First-principles data

At the PBEsol level, Sc4ZrRu5 (space group P4/mmm) shows an atomic volume of 16.1 Å³/atom.

According to PBEsol, BiSbSi2O7 (space group C2, #5) has an atomic volume of 13.5 Å³/atom.

At the rVV10 level, Mn2CoO6 (space group C2/m, #12) (remark: not the ground state) shows an atomic volume of 10.5 Å³/atom.

At the PBEsol level, Ti5S4 (space group I4/m, #87) shows an atomic volume of 15.9 Å³/atom.

According to SevenNet-l3i5 (machine-learned potential), MoFe2Pt3 (space group P4/mmm, #123) has an atomic volume of 14.3 Å³/atom.

According to rVV10, UPt3 (space group P63/mmc) (remark: doubtful) has an atomic volume of 18.6 Å³/atom. Experimentally, UPt3 (P63/mmc) has a volume of 17.62 Å³/atom (diffraction).

At the PBEsol level, Ba6Sr2Mg (space group Cm, #8) shows an atomic volume of 52.1 Å³/atom.

At the MEAM (force field) level, CrNi2 (space group I4/mmm, #139) shows an atomic volume of 11.3 Å³/atom.

At the r²SCAN+rVV10 level, La2NiSb (space group Pnma) shows an atomic volume of 27.4 Å³/atom.

At the HSE06 level, CaGeO3 (space group C2/c, #15) shows an atomic volume of 13.5 Å³/atom. As measured, CaGeO3 (Pnma) has a volume of 10.32 Å³/atom (diffraction).

At the PBEsol level, Cr2AlC (space group R3m, #160) shows an atomic volume of 10.8 Å³/atom.

At the r²SCAN+D3(BJ)-ATM level, Ba4Sc2TaSnO12 (space group I4/mmm, #139) shows an atomic volume of 14.1 Å³/atom.

According to PBEsol, BaAuO2 (space group R-3m, #166) has an atomic volume of 22.9 Å³/atom.

According to PBEsol, Cs2PdSb2 (space group Cmcm, #63) has an atomic volume of 37.9 Å³/atom.

At the PBEsol level, Mo6MnFeAl4C4 (space group Cm) shows an atomic volume of 12.4 Å³/atom.

At the SevenNet-l3i5 (machine-learned potential) level, CaTlSbCl6 (space group P312, #149) shows an atomic volume of 34.2 Å³/atom.

According to rev-vdW-DF2, ZrSnS4 (space group Pmn21) has an atomic volume of 23.1 Å³/atom.

According to r2SCAN, CaZn4Al2 (space group I4/mmm, #139) has an atomic volume of 17.0 Å³/atom.

According to PBEsol, TiV3C2AsP (space group Cm, #8) has an atomic volume of 11.5 Å³/atom.

According to PET-OMat-S (machine-learned potential), Ba4Mg3Cd (space group Im-3m, #229) has an atomic volume of 41.2 Å³/atom.

At the MACE-MPA-0 (machine-learned potential) level, HgZnS2 (space group Cm, #8) shows an atomic volume of 23.3 Å³/atom.

According to r²SCAN+rVV10, MnRhCl6 (space group C2) has an atomic volume of 22.2 Å³/atom.

According to PET-OMat-S (machine-learned potential), Ni7PtAl4 (space group Pm, #6) has an atomic volume of 12.0 Å³/atom.

At the r2SCAN level, RuRhCo3 (space group Cm, #8) shows an atomic volume of 12.4 Å³/atom.